Simulation summary

- Mo3Ge4Si2 (#12): HISS DOS near E_F (about ±0.4 eV) 0.070 states/eV per atom
- W4Mo (I4/m): r2SCAN+rVV10 DOS near E_F (about ±0.2 eV) 0.433 states/eV per atom
- La2AuCu (#31), (110)-oriented surface, slab thickness = 7.9 Å: DFT (PBEsol) E_surf 1.04 J/m^2
- Ni2Ag2In5Bi (#156): DFT (PBEsol) (remark: without LO-TO splitting) highest phonon wavenumber at q = 0 (without LO–TO splitting) 178 cm^-1
- Co3Cu (#123), (110)-oriented surface, slab thickness = 7.0 Å: DFT (r2SCAN) electron work function 4.49 eV
- LaAu2Zn2 (#139), (100)-oriented surface, slab thickness = 6.1 Å: DFT (r2SCAN) electron work function 3.57 eV
- SrMg2Ag2Sn2 (R-3m), neutral Sn interstitial, 28-atom cell: optB88-vdW DOS near E_F (about ±0.4 eV) 0.267 states/eV per atom
- Mg2AuAg, (110) film, thickness ~9 Å, Cd replacing the outermost Ag atoms: HSEsol theoretical energy gap 0.00 eV
- La2Pd6BSn (#12), neutral La_Pd, 30-atom simulation cell: DFT (PBEsol) DOS near E_F (about ±0.4 eV) 0.433 states/eV per atom
- PdAg4Sn (#12), (010)-oriented surface, slab thickness = 8.5 Å: mBEEF DOS near E_F (about ±0.2 eV) 0.297 states/eV per atom
- CsVCl6 (#216), Ge_V, 1/4 substitution: DFT (PBEsol) (remark: doubtful) net spin magnetization integrated over the cell 0.499 μB, maximum atom-resolved spin moment 0.049 μB
- HfZr3CN3 (#99), (110)-oriented surface, slab thickness = 9.1 Å: hybrid DFT (HSE06) (remark: doubtful: it includes the strain energy of another functional's geometry) E_surf 1.55 J/m^2
- Y3InO6 (R-3), Ti substituting for Y, 1 in 12: HISS (remark: doubtful) theoretical widest band gap in the vicinity of the Fermi level 3.808 eV [measured: Y1.5In0.5O3 (alloy, Ia-3): band gap = 4.7 eV (film, UV-vis transmission)]
- TaW3S7Se (#6): HSE06+D3(BJ) DOS near E_F (about ±0.4 eV) 0.192 states/eV per atom
- Fe4Co (#69), (010)-oriented surface, slab thickness = 7.9 Å: DFT (r2SCAN) average nearest-neighbor distance 2.429 angstrom, height difference between the highest and lowest nuclei in the film 6.083 angstrom, separation of the closest pair of atoms 2.370 angstrom
- BiSbSSe2 (P2/m): r2SCAN+D3(BJ) bulk elastic modulus 35 GPa
- PtAgCu5Al (R3m), Pb substituting for Ag, 1 in 4: r2SCAN-L DOS near E_F (about ±0.4 eV) 0.326 states/eV per atom
- TaCo3 (#139): hybrid DFT (HSE06) DOS near E_F (about ±0.2 eV) 0.422 states/eV per atom
- TaRuPd2 (#123), Nb_Ta, 1/8 substitution: r2SCAN+SOC substitution energy E_sub 0.23 eV
- Cd2Zn4S3Se3 (#6), Hg_Zn (site 1 of 4), 1/8 substitution: DFT (r2SCAN) theoretical widest band gap in the vicinity of the Fermi level 1.371 eV, theoretical highest occupied to lowest unoccupied eigenvalue gap 1.371 eV
- Ba4Zn3Ge (#25), neutral Zn_Ge, relative to the pure elements, supercell of 32 atoms: r2SCAN+SOC (remark: doubtful: it includes the strain energy of another functional's geometry) formation energy 0.78 eV
- Cd5Zn2STe6 (#1), neutral S_i, 28-atom simulation cell: DD-RSH-CAM theoretical widest band gap in the vicinity of the Fermi level 1.482 eV, theoretical highest occupied to lowest unoccupied eigenvalue gap 1.482 eV
- MgAg2GeS4 (Pmn21), Sn substituting for Ge, 1 in 4: PET-OMat-S (machine-learned potential) substitution energy E_sub -0.04 eV
- SnGe14C (#156), neutral V_Ge (site 11 of 14), 48-atom simulation cell: hybrid DFT (HSE06) DOS near E_F (about ±0.4 eV) 0.135 states/eV per atom